First-principles data

compound	symmetry	system	method	remark	result	expt.
CdI2-type SnSe2	-	Cu_i× center, 27-atom cell, Se-rich	PBE+D3(BJ)	-	formation energy 0.39 eV	-
In2NP	P3m1, no. 156	(11-20) slab, 3.8 Å film	PET-OMAD-S (machine-learned potential)	-	surface energy 0.47 J/m²	-
L10 PtNi	-	-	r2SCAN meta-GGA	-	density of states within about 0.2 eV of the Fermi level 1.034 states/eV per atom; mean Fermi velocity 3.978 10⁵ m/s; spin polarisation near the Fermi level -64.09 %; largest spin moment on one atom 0.987 μB	Ni0.5Pt0.5 (alloy, Fm-3m): ordered moment 0.28 μB (for Ni, magnetic diffuse neutron scattering)
tetragonal rutile SnO2	-	-	DFT (PBEsol)	-	lattice constant a 4.762 Å; lattice constant c 3.206 Å	a = 4.737, c = 3.186 Å (rutile, 298 K)
ZnInAlS4	R3m	neutral In-on-Zn antisite, 28-atom cell, from the pure elements	revPBE	doubtful: it includes the strain energy of another functional's geometry	formation energy 1.30 eV	-
GaBP2	P3m1, no. 156	(11-20) slab, 3.5 Å film	WC	-	electron affinity 4.27 eV	-
ZnRuB4	Pmm2, no. 25	-	PET-OMat-S (machine-learned potential)	-	shear modulus (Hill average) 77.98 GPa; Young's modulus (Hill average) 207.4 GPa	-
ordered Mg0.5Zn0.5O	Cmmm, no. 65	V_Zn× center, 32-atom cell, from the pure elements	DFT (PBE)	-	formation energy 5.71 eV	-
ordered GaAlSe2.5S0.5	Cm, no. 8	-	rev-vdW-DF2	doubtful: it includes the strain energy of another functional's geometry	formation energy -0.68 eV per atom	-
cubic Ag2O	-	V_O× center, 48-atom cell, Ag-rich	r2SCAN meta-GGA	-	formation energy 0.29 eV	-
SiC	P6_3/mmc, no. 194	-	r²SCAN+D3(BJ)	-	density of states within about 0.2 eV of the Fermi level 0.093 states/eV per atom	-
potarite (PdHg)	P4/mmm	(110) surface, 6.3 Å film	DFT-LDA	-	density of states within about 0.2 eV of the Fermi level 0.269 states/eV per atom	-